Q: What does PBEsol give for CeO (Fm-3m) (-1% biaxial strain in the (111) plane)?
A: The length of lattice vector a is 4.898 Å, the mass per unit volume is 8.826 g cm⁻³, the avg. NN distance rNN is 2.449 Å, the minimum first-shell distance around O is 2.449 Å, the d_max from O to its first coordination shell is 2.449 Å and the strain component in the direction normal to (111) is 1.033 %.
In experiments on CeO (rock salt, Fm-3m), a = 5.089 Å (phase prepared at high pressure). In experiments on unstrained CeO (Fm-3m), the density is 7.9 g/cm³.

Q: What does PBE give for Li3AsO4 (Pmn21)?
A: The length of lattice vector a is 6.335 Å, the lattice parameter b is 5.446 Å, the c-axis length is 5.029 Å, the mass per unit volume is 3.058 g cm⁻³, the avg. NN distance rNN is 1.817 Å and the minimum first-shell distance around Li is 1.955 Å.
Experiment gives it a = 6.276 Å (powder X-ray diffraction, on the paper's own axes) and a density of 3.07 g/cm³ (orthorhombic, 288 K).